Calculated properties

ScTaB₂ (Pmn2₁) by MS2 (remark: doubtful: it includes the strain energy of another functional's geometry) -> formation energy from the elements -0.61 eV/atom
CuSn₄(110) surface (Ccce), slab thickness = 5.5 Å by MS2 -> electronic DOS in a window of about ±0.2 eV centered on the Fermi energy 0.409 states/eV per atom
YIn3, (111) film, about 11 Å thick by DFT (r2SCAN) -> electron work function 4.03 eV
InGaPAs (Pmm2) by DFT (PBEsol) -> calculated E_gap 0.26 eV
PbBr₂ (P3m1), 2D slab, 4 ML by HSE06@PBE -> calculated E_g (direct) 3.382 eV; vs experimental value: bulk PbBr2 (Pnma): optical gap 3.93 eV (8 K, two-photon excitation spectroscopy)
Ti₃InO₆ (R3) by MACE-MPA-0 (machine-learned potential) -> v_t (polycrystal) 3.235 km s⁻¹, Debye temperature derived from elastic moduli 482.7 K
LiAsSe₂(010) surface (Cc), slab thickness = 10.8 Å by DFT (PBE) -> IP 5.08 eV
ordered AgGa₀.₅Al₀.₅Se₂ (I4̄), substitutional Cd impurity at the Ga site, substituted fraction x = 1/4 by RPBE (remark: doubtful: the moment doesn't fit the electron count, so bands are partly filled on this k-mesh) -> total magnetization of the cell 0.769 μ_B, max. atomic spin moment m_s 0.042 μ_B
willemite-II Si₃N₄ by hybrid DFT (HSE06) -> calculated width of the largest electronic gap close to E_F 5.487 eV, calculated HOMO-LUMO energy gap ΔE_HL 5.487 eV; vs experimental value: Si3N4 (amorphous): band gap 5.0 eV (stoichiometric)
Mg2Zn3O5 (Cm), Al substituting for Zn (site 3 of 3), 1 in 9 by DFT (r2SCAN) -> calculated width of the largest electronic gap close to E_F 1.742 eV, calculated HOMO-LUMO energy gap ΔE_HL 0.000 eV; vs experimental value: Zn0.6Mg0.4O (alloy, wurtzite, P63mc): optical gap 4.35 eV (film, 298 K, approximate, excitonic absorption edge, barrier layers, optical transmittance)
anti-NiAs-type NbN, substitutional S impurity at the N site, substituted fraction x = 1/18 by PW91 -> electronic DOS in a window of about ±0.4 eV centered on the Fermi energy 0.235 states/eV per atom
LaY₂NbO₇ (Cmcm) by SevenNet-0 (machine-learned potential) -> Hill-averaged shear modulus G_H 69.95 GPa, VRH Young's modulus 177.2 GPa, highest phonon frequency at q = 0 for the cell used in the calculation 796.1 1/cm
Ga₇As₃PSb₃ (P1) by PET-OMAD-S (machine-learned potential) -> Hill-averaged shear modulus G_H 34.66 GPa, VRH Young's modulus 86.83 GPa, highest phonon frequency at q = 0 for the cell used in the calculation 334.2 1/cm, ΔH_mix relative to Ga₇As₄Sb₃ (R3) and Ga₇P₄Sb₃ (R3) 0.529 meV per atom, ν_H 0.252, Vickers hardness H_V from an empirical formula 5.234 GPa
Ir₂Pd (I4/mmm), substitutional Ag impurity at the Ir site, substituted fraction x = 1/18 by PET-OMAD-S (machine-learned potential) -> substitutional energy 1.11 eV
NaI (Fm3̄m), neutral native I interstitial, 32-atom simulation cell by DFT (PBEsol) -> total magnetization of the cell 1 μ_B, max. atomic spin moment m_s 0.219 μ_B
ordered Hf₀.₅Ti₀.₅GeSi (F222), substitutional Zr impurity at the Ti site, substituted fraction x = 1/6 by rev-vdW-DF2 -> electronic DOS in a window of about ±0.4 eV centered on the Fermi energy 0.357 states/eV per atom
ordered Mg₀.₇₅Zn₀.₂₅O(112̄0) surface (P3m1), slab thickness = 6.4 Å by TPSS -> EA 2.73 eV
rutile HfO2 (P42/mnm), (110) surface, 13.8 Å film by revPBE -> IP 7.19 eV
VO₂, thin (100)-oriented layer, thickness ≈ 9 Å by RPBE -> electron work function 5.76 eV
SnSSe (C2/m), 2D slab, 2 ML by hybrid DFT (HSE06) -> IP 6.61 eV
B₃N₂P(010) surface (Cm), slab thickness = 6.7 Å by DFT (PBE) (remark: doubtful: the gap is so narrow that the bands may be crossed or inverted) -> calculated E_gap 0.10 eV
Co₃Ni₃Cd₂N₂ (Pmmm), substitutional O impurity at the N site (next to 4 Co and 2 Ni), O doping level: 12.5% by DFT (PBEsol) -> electronic DOS in a window of about ±0.4 eV centered on the Fermi energy 0.850 states/eV per atom, DOS spin polarization near E_F -38.19 %, total magnetization of the cell 13.01 μ_B, max. atomic spin moment m_s 0.984 μ_B
SiSSe (P3m1) by r2SCAN+rVV10 -> average electron effective mass 0.35 m₀
KRbSn₂O₃ (R3̄m) by DFT (PBE) -> volumetric mass density 4.104 g/cm^3, average nearest-neighbor distance 2.362 Å, unit-cell edge length a 6.166 Å, cell length c 15.12 Å, average nearest-neighbor distance around Rb (CN = 6) 3.085 Å, average nearest-neighbor distance around K (CN = 6) 3.083 Å
Ga₃AlIn₂N₆ (P31m) by DFT (PBEsol) (remark: doubtful) -> ε(0) 11.4
In4Al2Ga2S3Se5 (Pm) by PBE+D3(BJ) -> average electron effective mass 0.15 m₀
reidite (ZrSiO4) (I41/a), (001) surface, 5.2 Å film by DFT (PBE) -> IP 7.37 eV
In₅GaPSb₄As (Cm) by DFT (PBE) -> formation energy from the elements -0.14 eV/atom
In₂AlP₂As(112̄0) surface (P3m1), slab thickness = 8.3 Å by PBEsol+D3 -> EA 3.89 eV
BiSeI (Pnma) by DFT (PBEsol) -> calculated E_gap 1.41 eV; vs experimental value: band gap 1.29 eV (powder, diffuse reflectance)
Ag₂CuAl₂(010) surface (Immm), slab thickness = 3.9 Å by DFT (PBE) -> surface energy 1.05 J m⁻²
GeSiCSn(112̄0) surface (P3m1), slab thickness = 5.6 Å by DFT (PBEsol) -> surface energy 1.08 J m⁻²